How well do first-principles methods describe Sr4Mn3O10 (Cmce)?

### Volume
| source | value | notes |
|---|---|---|
| r2SCAN+U | 12.59 Å³/atom | calculated |
| lab | 12.58 Å³/atom | 293 K, diffraction |